Computed values

1. BaPdSiGe2 (I4mm): r2SCAN cell length a 4.546 Å, c 10.20 Å, D$_{calc}$ 6.570 g/cm³, mean nearest-neighbour distance 2.708 Å, minimum distance from Ge to its nearest neighbors 2.560 Å, maximum first-shell Ge–neighbour separation r$_{max}$ 2.673 Å
2. GaGe$_{2}$Sb (#122), at 4.5 GPa: r2SCAN cell length a 5.788 Å, c 11.63 Å, D$_{calc}$ 5.742 g/cm³, mean nearest-neighbour distance 2.464 Å, minimum distance from Sb to its nearest neighbors 2.615 Å, maximum first-shell Sb–neighbour separation r$_{max}$ 2.615 Å
3. ordered Sn$_{0.375}$Si$_{0.125}$Ge$_{0.5}$ (#8), at 2 GPa: r2SCAN cell length a 14.00 Å, b-axis length 4.173 Å, c 7.265 Å, D$_{calc}$ 5.360 g/cm³, mean nearest-neighbour distance 2.505 Å, minimum distance from Ge to its nearest neighbors 2.446 Å
4. 1T-vanadium disulfide (#164), +2.4% uniaxial strain along [11-20]: r²SCAN+D3(BJ) cell length a 3.254 Å, c 5.665 Å, D$_{calc}$ 3.627 g/cm³, mean nearest-neighbour distance 2.343 Å, minimum distance from V to its nearest neighbors 2.343 Å, maximum first-shell V–neighbour separation r$_{max}$ 2.368 Å; vs experimental value: unstrained VS2 (octahedral coordination, P-3m1): a = 3.221, c = 5.755 Å
5. GaNbO4 (I-4), +2% uniaxial strain along [110]: PBEsol cell length a 5.998 Å, c 8.359 Å, D$_{calc}$ 2.504 g/cm³, mean nearest-neighbour distance 1.824 Å, minimum distance from O to its nearest neighbors 1.823 Å, maximum first-shell O–neighbour separation r$_{max}$ 1.833 Å
6. RbSnInBr$_{4}$Cl$_{2}$ (#5): r2SCAN cell length a 7.121 Å, b-axis length 12.90 Å, c 7.316 Å, D$_{calc}$ 3.511 g/cm³, mean nearest-neighbour distance 2.728 Å, lattice angle β of the conventional cell 93.05 degrees
7. Zr$_{3}$CuAu$_{2}$Ga$_{3}$Sn$_{3}$ (#2), -3% biaxial strain in the (010) plane: r2SCAN cell length a 5.661 Å, b-axis length 6.223 Å, c 7.089 Å, D$_{calc}$ 9.766 g/cm³, mean nearest-neighbour distance 2.813 Å, minimum distance from Au to its nearest neighbors 2.824 Å
8. AgAl (#51): r2SCAN cell length a 4.769 Å, b-axis length 2.821 Å, c 4.855 Å, D$_{calc}$ 6.856 g/cm³, mean nearest-neighbour distance 2.801 Å
9. Cu2GaAlO4 (P-3m1), at 8 GPa: r2SCAN cell length a 2.856 Å, c 11.33 Å, D$_{calc}$ 5.973 g/cm³, mean nearest-neighbour distance 1.861 Å, minimum distance from O to its nearest neighbors 1.839 Å, maximum first-shell O–neighbour separation r$_{max}$ 1.949 Å
10. ordered MgS$_{0.5}$Se$_{0.5}$ (#166), at 5 GPa: r2SCAN cell length a 3.694 Å, c 18.10 Å, D$_{calc}$ 3.719 g/cm³, mean nearest-neighbour distance 2.595 Å, minimum distance from Se to its nearest neighbors 2.647 Å, maximum first-shell Se–neighbour separation r$_{max}$ 2.647 Å
11. Cu2Si (P-62m): r2SCAN cell length a 6.907 Å, c 2.619 Å, D$_{calc}$ 7.144 g/cm³, mean nearest-neighbour distance 2.473 Å, minimum pair distance r$_{min}$ around Cu sites 2.434 Å
12. Mg$_{2}$CdZnO$_{4}$ (#166), +1% uniaxial strain along [0001]: PBEsol cell length a 3.064 Å, c 30.68 Å, D$_{calc}$ 5.798 g/cm³, mean nearest-neighbour distance 2.153 Å, minimum distance from Mg to its nearest neighbors 2.117 Å, maximum first-shell Mg–neighbour separation r$_{max}$ 2.132 Å
13. InTeS (Cmcm), at 1.5 GPa: PBEsol cell length a 3.893 Å, b-axis length 13.60 Å, c 5.633 Å, D$_{calc}$ 6.113 g/cm³, mean nearest-neighbour distance 2.670 Å, minimum distance from Te to its nearest neighbors 2.854 Å
14. beta-hafnium molybdate, +3% uniaxial strain along [100]: HSE06 cell length a 11.67 Å, b-axis length 7.849 Å, c 7.468 Å, D$_{calc}$ 5.781 g/cm³, mean nearest-neighbour distance 1.816 Å, minimum distance from Mo to its nearest neighbors 1.663 Å; vs experimental value: HfMo2O8 (C2/c): a = 11.414, b = 7.91, c = 7.439 Å (powder X-ray diffraction, on the paper's own axes)
15. AuGe$_{2}$SiP$_{4}$ (#42): r2SCAN (remark: doubtful: the cell's symmetry or starting geometry may have kept it from a lower structure) cell length a 7.908 Å, b-axis length 7.938 Å, c 10.34 Å, mean Au-site bond distance (CN = 4) 2.427 Å
16. ordered Cd$_{0.8}$Zn$_{0.2}$S (#119): r2SCAN cell length a 4.069 Å, c 29.14 Å, D$_{calc}$ 4.649 g/cm³, mean nearest-neighbour distance 2.488 Å